Computed values

According to PBEsol, bcc Nb has a N(E) within ~0.2 eV of E_F of 1.509 states/eV per atom, an avg. Fermi velocity v_F of 5.678 10⁵ m/s, a directionally averaged bare plasma frequency of 9.408 eV and a (ρλ)_avg over directions of 3.850 10⁻¹⁶ Ω m². Experiment gives it a plasma energy of 7.91 eV (from infrared Drude fit, optical) and a product of resistivity and mean free path of 3.7 10⁻¹⁶ Ω m² (the empirical constant of Goodman and Kuhn).